* tetragonal YGaSnSi (P4/mmm, tetragonal), biaxially strained by +2% in the (110) plane: hybrid DFT (HSE06) volume 22 Å³ per atom
* tetragonal Cd₃SeTe₂ (I4/mmm, tetragonal): WC volume 25 Å³ per atom
* B-Ta₂O₅: DFT (r2SCAN) volume 12 Å³ per atom [lab value: Ta2O5 (Pmmm): volume = 12.73 Å³/atom (diffraction)]
* hexagonal Nb₄GaC₃ (P6₃/mmc, hexagonal), biaxially strained by +1.6% in the (0001) plane: DFT (PBEsol) volume 13 Å³ per atom
* Sr2AgO2I (R-3m): DFT (r2SCAN) volume 25 Å³ per atom
* BaMgBiTaO6 (F-43m): DFT-LDA volume 12 Å³ per atom
* NbTe4 (P4/mcc), +0.75% uniaxial strain along [001]: PET-OMAD-S+D3(BJ) (machine-learned potential) volume 27 Å³ per atom [lab value: unstrained NbTe4 (P4/mcc): volume = 27.67 Å³/atom (diffraction)]
* monoclinic HfNbSnS₆ (Cm, monoclinic): rev-vdW-DF2 volume 22 Å³ per atom
* SrPbSnO4 (Cmcm): MACE-MPA-0 (machine-learned potential) volume 15 Å³ per atom
* Ag3Cu2NiIn2 (R3m), at 20 GPa: PET-OMAD-S (machine-learned potential) volume 14 Å³ per atom
* CaEu2Al6Ge6 (P-31m), -4.5% biaxial strain in the (0001) plane: MACE-MPA-0 (machine-learned potential) volume 21 Å³ per atom
* orthorhombic Sc₈BiSbTe₆ (Fmm2, orthorhombic), +1% [010] uniaxial strain: DFT (PBEsol) volume 25 Å³ per atom